| compound | space group | case | method | remark | result | measured |
|---|---|---|---|---|---|---|
| K2In3 | I4/mmm | - | r²SCAN | - | atomic volume 35.8 Å³ per atom | - |
| CuSn2Zn3O6 | P4mm | - | rev-vdW-DF2 | - | atomic volume 15.1 Å³ per atom | - |
| Sr2Ca2Bi2Se (strontium calcium bismuth selenide) | I4/mmm, no. 139 | external pressure of 2 GPa | r²SCAN | - | strong-absorption onset (α = 10 μm⁻¹) 1.634 eV; optical reflectivity at a wavelength of 589 nm 36.22 %; refractive index at 589 nm 3.754; absorption index k at 589 nm 0.971; refractive index at 193 nm 0.991; absorption index k at 193 nm 1.584 | - |
| chalcopyrite MgSiAs2 | I-42d | - | PBEsol | - | strong-absorption onset (α = 10 μm⁻¹) 2.154 eV; optical reflectivity at a wavelength of 589 nm 40.54 %; refractive index at 589 nm 4.479; absorption index k at 589 nm 0.335; refractive index at 193 nm 1.270; absorption index k at 193 nm 2.525 | - |
| Zr-Al-Ni compound ZrAlNi6 | P4/mmm, no. 123 | at the lattice parameters of ZrCoNi6 | MACE-MPA-0 (machine-learned potential) | - | B_0 186 GPa | - |
| Ti3Si4C7 | R3m | at 1.5 GPa | PBEsol | - | atomic volume 11.3 Å³ per atom | - |
| PbH3BrClF | Pnma, no. 62 | external pressure of 4 GPa | HSE06+D3(BJ) | - | calculated band gap 3.40 eV | - |
| Nb-W-Rh-Cu compound Nb4W2RhCu | R-3m, no. 166 | - | SevenNet-0 (machine-learned potential) | - | lowest zone-center optical phonon frequency (negative if imaginary) 49.63 cm⁻¹ | - |
| B27 FeB | - | - | PBEsol | - | longitudinal acoustic velocity (polycrystalline average) 8.447 km/s; shear sound speed (polycrystalline) 4.512 km/s; elastic-constant Debye temperature T_D 759.5 K | - |
| Heusler MnRu2Sb | - | - | PBEsol | - | orbital moment m_orb of the most strongly magnetic element 0.035 μB | - |
| Ta-Hf-Cr-Mo compound TaHf2Cr4Mo | Pmmm, no. 47 | - | PBEsol | without LO-TO splitting | maximum zone-center phonon frequency (no LO-TO splitting) 280 cm⁻¹ | - |
| 4H-SnS2 | - | external pressure of 8 GPa | TASK | - | calculated band gap 1.39 eV | SnS2 (4-layer polytype, P63mc) at ambient pressure: band gap = 2.22 eV (optical absorption) |
| MgAl2GeO6 | P-3m1 | - | rev-vdW-DF2 | - | formation energy from the elements -2.63 eV per atom | - |
| Mo-Pt-Cu compound Mo3Pt2Cu3 | R32, no. 155 | - | vdW-DF-cx | - | calculated band gap 0.00 eV | - |
| Y4Si3 (yttrium silicide) | I-43d, no. 220 | external pressure of 1.5 GPa | PBEsol | - | atomic volume 22.9 Å³ per atom | - |
| Mo-Pt compound MoPt3 | R-3m, no. 166 | - | HSE06 | - | elastic-constant Debye temperature T_D 276.5 K | - |
| Ag-Pd-Al compound Ag5PdAl | P1, no. 1 | external pressure of 8 GPa | PBEsol | - | density of states N(E) averaged over approximately E_F ± 0.2 eV 0.294 states/eV per atom | - |
| Hf2Ir2Co2GaAl | P-4m2, no. 115 | -0.8% (001) biaxial strain | r²SCAN | - | calculated band gap 0.00 eV | - |
| W-Co-Al compound WCo4Al5 | P4/mmm, no. 123 | - | AM05 | - | calculated band gap 0.00 eV | - |
| Ca-Y compound Ca3Y | Cmmm, no. 65 | - | GAM | - | density of states N(E) averaged over approximately E_F ± 0.2 eV 1.837 states/eV per atom; average Fermi velocity 1.758 10⁵ m/s | - |
| matlockite-type BaFCl | P4/nmm, no. 129 | at the lattice parameters of BaFBr | HSE06 | - | calculated band gap 6.90 eV | - |
| Na3GaI4 (sodium gallium iodide) | I4/mmm, no. 139 | ε = +3% along [110], all other strain components zero | HSE06 | - | mean NN distance 3.256 angstrom; shortest Na–X distance (X in the first shell) 3.214 angstrom; largest Na–ligand distance in the first coordination shell 3.321 angstrom | - |
| MgTiO3 (magnesium titanium oxide) | P4mm, no. 99 | - | r²SCAN | - | atomic volume 12.4 Å³ per atom | MgTiO3 (R-3): volume = 10.25 Å³/atom (diffraction) |
| CaMg2CrSe4 (calcium magnesium chromium selenide) | Fmmm, no. 69 | - | HSE06 | not the ground state | crystal density 4.370 g/cm^3; mean NN distance 2.671 angstrom; a-axis length 5.645 angstrom; cell parameter along the c axis 10.89 angstrom; ⟨d⟩ from the Cr site to its 6 NNs 2.732 angstrom | - |
| Mn-Ni-Al compound MnNi3Al2 | P4/mmm, no. 123 | - | PBEsol | - | atomic volume 11.8 Å³ per atom | - |
| BePbSn2As4 (beryllium lead tin arsenide) | I-4, no. 82 | - | r²SCAN | - | atomic volume 27.5 Å³ per atom | - |
| InAsS | C2/m, no. 12 | - | r²SCAN+D3(BJ) | - | formation energy from the elements -0.46 eV per atom | - |
| CoNiGe2Si2 | R3m, no. 160 | - | PET-OMat-S (machine-learned potential) | without LO-TO splitting | maximum zone-center phonon frequency (no LO-TO splitting) 344 cm⁻¹ | - |
| Y6ScAlN8 (yttrium scandium aluminum nitride) | P2/m, no. 10 | - | r²SCAN | doubtful | average electron effective mass 0.25 m_e | - |
| InAl2B2As5 | P1, no. 1 | 50% unlike-species pairs, P1 ordering | MS-PBEl | doubtful: it includes the strain energy of another functional's geometry | energy difference ΔE with respect to the Cm arrangement having 37% dissimilar-atom pairs 9.527 meV per atom | - |
| Ta2O5 (tantalum oxide) | C2/m, no. 12 | - | r²SCAN | doubtful: it relaxed to a cell whose proportions differ from the given one's by over 8% | average electron effective mass 0.76 m_e | - |
| HfSTe | P2/m | - | r²SCAN | doubtful: it includes the strain energy of another functional's geometry | formation energy from the elements -1.39 eV per atom | - |